First-principles data

When BGa3Al4N8 [P3m1] is calculated with PET-MAD-S 1.6 (machine-learned potential), the cell volume per atom is 10.3 Å3/atom. Experimentally, Pd3V (I4/mmm) has a volume of 14.34 Å³/atom (diffraction). We ran PBEsol on Pd₃V [R3̄m, #166] and found that its cell volume per atom is 14.1 Å3/atom. We ran r2SCAN-L on LaO₆SrZr₂ [I4̄2m, #121] and found that its cell volume per atom is 14.0 Å3/atom. Experimentally, unstrained NbPt3 (P21/m) has a volume of 15.35 Å³/atom (diffraction). We ran HSE06 on NbPt₃ [Pm3̄m, #221] (+1% equibiaxial strain in (001)) and found that its cell volume per atom is 15.6 Å3/atom. In experiments on MoTe2 (P63/mmc), the volume is 24.96 Å³/atom (diffraction). When MoTe₂ [P6̄m2, #187] is calculated with r2SCAN+rVV10, the cell volume per atom is 26.5 Å3/atom. In the lab, unstrained GaS (P63/mmc) shows a volume of 21.57 Å³/atom (diffraction). When GaS [R3̄m, #166] (-1.5% [0001] uniaxial strain) is calculated with LDA, the cell volume per atom is 20.6 Å3/atom. As measured, Al2BaTe4 (P4/nbm) has a volume of 34.77 Å³/atom (diffraction). We ran PBEsol+D3(BJ) on Al₂BaTe₄ [P4/nbm, #125] and found that its cell volume per atom is 31.9 Å3/atom. When FeMn₂V₃ [P4/mmm, #123] is calculated with r2SCAN (remark: doubtful), the cell volume per atom is 13.3 Å3/atom. When Co₂ILiO₆ [R3, #146] is calculated with r2SCAN+rVV10, the cell volume per atom is 9.7 Å3/atom. We ran PET-OMAD-S+D3(BJ) (machine-learned potential) on Al₄As₂PSb [I4̄, #82] and found that its cell volume per atom is 23.0 Å3/atom. Experimentally, O6V2Zn (C2) has a volume of 11.07 Å³/atom (diffraction). We ran PBEsol on O₆V₂Zn [Amm2, #38] and found that its cell volume per atom is 14.8 Å3/atom. We ran PET-OMAD-S+D3(BJ) (machine-learned potential) on Ag2GaAlO4 [P-6m2] and found that its cell volume per atom is 11.2 Å3/atom. When BiSbSe₂Te [P2₁/m, #11] (at 1 GPa) is calculated with HSE06+D3(BJ), the cell volume per atom is 27.4 Å3/atom. In the lab, unstrained Cu (Fm-3m) shows a volume of 11.50 Å³/atom (diffraction). We ran r2SCAN on Cu [Fm-3m] (-1% uniaxial strain along [001]) and found that its cell volume per atom is 11.4 Å3/atom. When In3Al2P4Sb [Imm2] (-1.6% uniaxial strain along [100]) is calculated with r2SCAN, the cell volume per atom is 25.0 Å3/atom. When AlIn₂N₄Sc [Amm2, #38] is calculated with PBEsol, the cell volume per atom is 13.8 Å3/atom.